Simulation summary

1. AlIr in #221, neutral Al-site vacancy, Al chemical potential set to that of the pure element: r2SCAN+rVV10 on rescaled r2SCAN geometries (remark: not checked against measurements; the real crystal is probably full of vacancies, unlike this ideal one) defect formation energy 1.5 eV
2. TaN (tantalum(III) nitride) in #187, neutral Ta-site vacancy, Ta chemical potential set to that of the pure element: r2SCAN+rVV10 on rescaled r2SCAN geometries (remark: not checked against measurements) defect formation energy 3.9 eV
3. WC (tungsten monocarbide) in #187, neutral C-site vacancy, C chemical potential set to that of the pure element: RPBE on rescaled r2SCAN geometries (remark: not checked against measurements) defect formation energy 2.4 eV
4. ZrN (zirconium(III) nitride) in #225, neutral N-site vacancy, N chemical potential set to that of the pure element: r2SCAN (remark: not checked against measurements) defect formation energy 3.4 eV
5. CNTi2 in #141, neutral N-site vacancy, N chemical potential set to that of the pure element: r2SCAN (remark: not checked against measurements) defect formation energy 3.0 eV
6. VC (vanadium(IV) carbide) in #225, neutral vanadium-site vacancy, reconstructed configuration, off-lattice host C atoms, V removed to a reservoir of the pure element: r2SCAN (remark: not checked against measurements; run without spin, though r2SCAN would give the crystal moments) defect formation energy 4.5 eV
7. Ni2Si (dinickel silicide) in #62, neutral Si-site vacancy, Si chemical potential set to that of the pure element: r2SCAN+rVV10 on rescaled r2SCAN geometries (remark: not checked against measurements) defect formation energy 2.2 eV
8. TaSi2 in P6222, neutral Si vacancy, removed Si referred to the pure element: RPBE on rescaled r2SCAN geometries (remark: not checked against measurements) defect formation energy 1.8 eV
9. TiAl (titanium monoaluminide) in #123, neutral Al-site vacancy, Al chemical potential set to that of the pure element: r2SCAN (remark: not checked against measurements; run without spin, though r2SCAN would give the crystal moments) defect formation energy 3.1 eV
10. Mo (molybdenum) in #229, neutral vacancy: PBEsol on rescaled r2SCAN geometries (remark: not checked against measurements) defect formation energy 3.0 eV; vs observed: Mo (Im-3m): vacancy formation energy = 3 eV (by positron annihilation)
11. NbC in Fm-3m, neutral Nb vacancy, removed Nb referred to the pure element: RPBE on rescaled r2SCAN geometries (remark: not checked against measurements; the defect's cell may have distorted, which slightly raises its energy) defect formation energy 4.3 eV
12. NbAl3 (niobium trialuminide) in #139, neutral Nb-site vacancy, Nb chemical potential set to that of the pure element: r2SCAN+rVV10 on rescaled r2SCAN geometries (remark: not checked against measurements) defect formation energy 2.8 eV
13. Ti2N (dititanium nitride) in #136, neutral Ti-site vacancy, Ti chemical potential set to that of the pure element: r2SCAN+rVV10 on rescaled r2SCAN geometries (remark: not checked against measurements) defect formation energy 4.0 eV
14. ZrB2 (zirconium boride) in #191, neutral B-site vacancy, B chemical potential set to that of the pure element: r2SCAN+rVV10 on rescaled r2SCAN geometries (remark: not checked against measurements) defect formation energy 3.3 eV
15. TiSi2 in Cmcm, neutral Si vacancy, the lowest of the inequivalent Si sites, removed Si referred to the pure element: r2SCAN+rVV10 on rescaled r2SCAN geometries (remark: not checked against measurements) defect formation energy 0.8 eV
16. TaB2 (tantalum diboride) in #191, neutral B-site vacancy, B chemical potential set to that of the pure element: PBEsol on rescaled r2SCAN geometries (remark: not checked against measurements; the real crystal is probably full of vacancies, unlike this ideal one) defect formation energy -0.3 eV